Computed values

Task: estimate the PET-MAD-S 1.6 (machine-learned potential) result for wurtzite ZnO in No. 186.
Answer: atomic volume 11.8 Å3/atom
In the lab, ZnO (P63mc) shows a volume of 11.90 Å³/atom (293 K, diffraction).

Task: estimate the PBEsol result for orthorhombic HgCd2S3 in No. 36.
Answer: atomic volume 25.0 Å3/atom

Task: estimate the PET-OMat-S (machine-learned potential) result for hexagonal WCr3Ta4N8 in No. 187.
Answer: atomic volume 10.0 Å3/atom

Task: estimate the PET-OMat-S+D3(BJ) (machine-learned potential) result for monoclinic ordered W0.75Mo0.25SeTe0.75S0.25 in No. 6.
Answer: atomic volume 21.4 Å3/atom

Task: estimate the PBE result for brookite (TiO2).
Answer: atomic volume 11.0 Å3/atom
In experiments on it, the volume is 10.72 Å³/atom (diffraction).

Task: estimate the SevenNet-l3i5+D3(BJ) (machine-learned potential) result for triclinic ordered Ga0.2Al0.8As0.4P0.6 in No. 1.
Answer: atomic volume 21.1 Å3/atom

Q: What does PET-MAD-S 1.6 (machine-learned potential) give for tetragonal PbCs2GeI6 in No. 83?
A: The atomic volume is 45.8 Å3/atom.

Task: estimate the PBEsol result for hexagonal Sn2SbBr in No. 187.
Answer: atomic volume 30.8 Å3/atom

Task: estimate the PBEsol result for orthorhombic ZrWSi2 in No. 26 (remark: doubtful: it relaxed to a cell whose proportions differ from the given one's by over 8%).
Answer: atomic volume 15.5 Å3/atom

Task: estimate the PBE+D3 result for BiInSe3 in P21/m.
Answer: atomic volume 27.5 Å3/atom

Task: estimate the PBEsol result for Li2LuBiS4 in C2/m.
Answer: atomic volume 19.9 Å3/atom

Task: estimate the PET-OMat-S (machine-learned potential) result for orthorhombic Zr2HfCN2 in No. 42.
Answer: atomic volume 12.3 Å3/atom

Q: What does PBEsol give for AgNiIn in I4mm?
A: The atomic volume is 15.7 Å3/atom.

Q: What does SevenNet-0 (machine-learned potential) give for rhombohedral ordered Ga0.4Al0.6Sb in No. 160?
A: The atomic volume is 30.2 Å3/atom.

Q: What does MACE-MPA-0 (machine-learned potential) give for tetragonal PtFeNi2 in No. 123?
A: The atomic volume is 12.5 Å3/atom.

Task: estimate the PET-OMAD-S (machine-learned potential) result for In4AsPSb2 in Pm.
Answer: atomic volume 30.6 Å3/atom